Simulation summary

MnP₄Si₂ (Cm)
functional: DFT (PBEsol)
K_0: 118 GPa

CrIn₂O₅ (Pnma)
functional: r2SCAN+U
K_0: 192 GPa

MnSn3 (P-1)
functional: r2SCAN meta-GGA
K_0: 45 GPa

HfNi₃ (P6₃/mmc)
functional: r2SCAN meta-GGA
K_0: 200 GPa

LiO₂Ti (Cm)
functional: r2SCAN meta-GGA
K_0: 134 GPa

iron(II) oxide (Ama2)
functional: r2SCAN+U
K_0: 132 GPa
experimental value: FeO (wüstite, Fm-3m): bulk modulus 150 GPa (298 K, DAC XRD compression)

1T-VS2 (P-3m1)
functional: r2SCAN+rVV10
K_0: 42 GPa

Cr₂O₆Sr₃ (I4/mmm)
functional: r2SCAN+U
K_0: 127 GPa

MnSb₂Ti₃Zr₃ (P6̄2m)
functional: r2SCAN meta-GGA
K_0: 114 GPa

VSCl (P21/m)
functional: r2SCAN+rVV10
K_0: 35 GPa

HfZn (Pm3̄m)
functional: r2SCAN meta-GGA
K_0: 126 GPa

beta-germanium nitride
functional: r2SCAN meta-GGA
K_0: 199 GPa
experimental value: bulk modulus 218 GPa (β)

orthorhombic CaO₃V (Pnma)
functional: r2SCAN+U
K_0: 185 GPa

N₁₆S₈TaTi₁₅ (P3m1)
functional: r2SCAN meta-GGA
K_0: 182 GPa

MnO₄Sr₃ (Pmn2₁)
functional: r2SCAN meta-GGA
K_0: 94 GPa

B₂H₇Li (C2)
functional: r2SCAN meta-GGA
K_0: 10 GPa

Hf₃Mn₂MoN₃ (Cmme)
functional: DFT (PBEsol)
K_0: 271 GPa

B₂CoW₂ (P4/mbm)
functional: r2SCAN meta-GGA
K_0: 352 GPa

CaMn₃Pd₂ (P6/mmm)
functional: r2SCAN meta-GGA
K_0: 77 GPa

S₈SiV₄ (F4̄3m)
functional: r2SCAN meta-GGA
K_0: 66 GPa

RhV (I4₁/amd)
functional: r2SCAN meta-GGA
K_0: 226 GPa

MnO(OH) (Cc)
functional: r2SCAN+U
K_0: 98 GPa
experimental value: MnO(OH) (P21/c): bulk modulus 82.2 GPa (powder, energy-dispersive XRD in a multi-anvil press)

O₈Rh₃W (P2)
functional: DFT (PBEsol)
K_0: 241 GPa

Li₃Mn₄N₄ (I4̄2m)
functional: r2SCAN meta-GGA
K_0: 114 GPa

K2Mn3F9 (Cmmm)
functional: r2SCAN+U
K_0: 83 GPa

Fe₁₀Ge₂Y (I4/mmm)
functional: r2SCAN meta-GGA
K_0: 125 GPa

NiPdSi (Pnma)
functional: r2SCAN meta-GGA
K_0: 203 GPa

cubic BaCrO₃
functional: r2SCAN meta-GGA
K_0: 180 GPa

gadolinium pyrosilicate (Pnma)
functional: r2SCAN meta-GGA
K_0: 117 GPa

Na2BaMgI6 (P21)
functional: r2SCAN meta-GGA
K_0: 16 GPa

CoTi₂Zr (Cmcm)
functional: r2SCAN meta-GGA
K_0: 120 GPa

chromium gallium carbide (P6₃/mmc)
functional: r2SCAN meta-GGA
K_0: 143 GPa
experimental value: bulk modulus 188 GPa (MAX phase)